First-principles data

Formula & Symmetry & Method & Remark & Result & lab value \\
\hline
trigonal Mg6Hg2Ti4O7 & P-3m1 & r2SCAN meta-GGA & - & maximum local magnetic moment 0.42 Bohr magnetons; Js 0.00 T; spin polarization ratio at the Fermi energy (absolute value) 0.00 %; lowest energy among non-FM spin configurations, referenced to FM -5 meV per magnetic atom & - \\
monoclinic copper metavanadate & P21/c & HSE06 hybrid DFT & the magnetic order is undecided & maximum local magnetic moment 0.77 Bohr magnetons; Js 0.10 T; lowest energy among non-FM spin configurations, referenced to FM 0.0 meV per magnetic atom & CuV2O6 (P-1): ordered moment = 0.72 μB (for Cu, assuming one of two possible magnetic structures, extrapolated to 0 K, by neutron diffraction, on a powder) \\
hexagonal CsNi3S4 & P6/mmm & r2SCAN meta-GGA & - & maximum local magnetic moment 0.26 Bohr magnetons; Js 0.00 T; spin polarization ratio at the Fermi energy (absolute value) 0.00 %; lowest energy among non-FM spin configurations, referenced to FM -5 meV per magnetic atom & - \\
CoFeN2 & P-4m2 & r2SCAN meta-GGA & - & maximum local magnetic moment 2.74 Bohr magnetons; Js 0.29 T; spin polarization ratio at the Fermi energy (absolute value) 22 % & - \\
monoclinic Fe2NiSb2 & C2/m & r2SCAN meta-GGA & the magnetic order is undecided & maximum local magnetic moment 2.90 Bohr magnetons; Js 0.74 T; spin polarization ratio at the Fermi energy (absolute value) 26 %; lowest energy among non-FM spin configurations, referenced to FM 0.0 meV per magnetic atom & - \\
trigonal Ti2FeCo3GaGe & P3m1 & r2SCAN meta-GGA & - & maximum local magnetic moment 2.14 Bohr magnetons; Js 0.00 T; spin polarization ratio at the Fermi energy (absolute value) 0.00 %; lowest energy among non-FM spin configurations, referenced to FM -34 meV per magnetic atom & - \\
tetragonal K2ReO4 & I4/mmm & r2SCAN meta-GGA & - & maximum local magnetic moment 0.25 Bohr magnetons; Js 0.00 T; lowest energy among non-FM spin configurations, referenced to FM -21 meV per magnetic atom & - \\
monoclinic Ru2Ta3O10 & P21/c & r2SCAN meta-GGA & the magnetic order is undecided & maximum local magnetic moment 0.31 Bohr magnetons; Js 0.07 T; spin polarization ratio at the Fermi energy (absolute value) 100 %; lowest energy among non-FM spin configurations, referenced to FM -1 meV per magnetic atom & - \\
cubic FeScTe & F-43m & r2SCAN meta-GGA & - & maximum local magnetic moment 1.71 Bohr magnetons; Js 0.20 T; spin polarization ratio at the Fermi energy (absolute value) 100 %; lowest energy among non-FM spin configurations, referenced to FM 16 meV per magnetic atom & - \\
trigonal Pd15B2 & P3 & r2SCAN meta-GGA & the magnetic order is undecided & maximum local magnetic moment 0.32 Bohr magnetons; Js 0.09 T; spin polarization ratio at the Fermi energy (absolute value) 53 %; lowest energy among non-FM spin configurations, referenced to FM 0.0 meV per magnetic atom & - \\
Y2CuAl & Amm2 & r2SCAN meta-GGA & the magnetic order is undecided & maximum local magnetic moment 0.11 Bohr magnetons; Js 0.07 T; spin polarization ratio at the Fermi energy (absolute value) 27 % & - \\
monoclinic CuMg8Ni15O24 & Cm & HSE06 hybrid DFT & the magnetic order is undecided & maximum local magnetic moment 1.68 Bohr magnetons; Js 0.03 T; lowest energy among non-FM spin configurations, referenced to FM -74 meV per magnetic atom & - \\